{"formula": "δ3-MoN", "case": "at 10 GPa", "xc": "r²SCAN", "volume [Å3/atom]": 9.8, "lab value": "MoN (P63mc) at ambient pressure: volume = 10.01 Å³/atom (diffraction)"}
{"formula": "As4Ca3Zn4", "sg": "Immm, No. 71", "xc": "PBEsol", "volume [Å3/atom]": 19.9}
{"formula": "HInO2", "sg": "Pmn2_1, No. 31", "xc": "PBEsol", "volume [Å3/atom]": 9.9, "lab value": "volume = 9.80 Å³/atom (diffraction)"}
{"formula": "Pt4S2Se3Te3", "sg": "P3m1", "xc": "PBE+D3(BJ)", "remark": "doubtful: it relaxed to a cell whose proportions differ from the given one's by over 8%", "volume [Å3/atom]": 20.5}